formula & symmetry & system & method & remark & E_vac − E_VBM [eV] & measured \\
\hline
thallium antimony telluride & R-3m & (11-20) slab, thickness t = 11.2 Å & DFT-r2SCAN & - & 4.45 & - \\
potassium tetrafluoroaluminate & - & film with its surfaces parallel to the (100) planes, thickness t ≈ 7 Å (ordered-cell indices), Br substitution at the outermost F sites & PBE+D4 & - & 7.02 & - \\
zinc blende cadmium telluride & F-43m & (110) slab, thickness t = 13.8 Å & DFT-r2SCAN & - & 5.49 & ionisation energy 5.78 eV ((110) face) \\
strontium chloride & Pnnm & (100) slab, thickness t = 13.2 Å & DFT-r2SCAN & - & 7.79 & - \\
2H-germanium & - & (11-20) slab, H-capped slab of thickness 10.0 Å & DFT-HSE06 & - & 4.87 & - \\
Hg2SeTe & P3m1 & (11-20) surface, 9.1 Å film & DFT-HSE06 & - & 5.79 & - \\
Ga3SbTe6 & - & atomically thin sheet & DFT-PBE & doubtful & 4.85 & - \\
GST124 & R3m & atomically thin sheet, 2 ML & r2SCAN+rVV10 & doubtful & 5.21 & - \\